Calculated properties

DFT-PBEsol predicts that hexagonal Al4SiC4 (-1.5% biaxial strain parallel to (0001)) (remark: without LO-TO splitting) has a highest optical phonon frequency at Γ of 885 cm⁻¹.
When Ti (P63/mmc) is measured, the band gap is 0 eV (a metal, no gap). DFT (LDA) gives α-Ti (P63/mmc) a theoretical E_gap of 0.00 eV.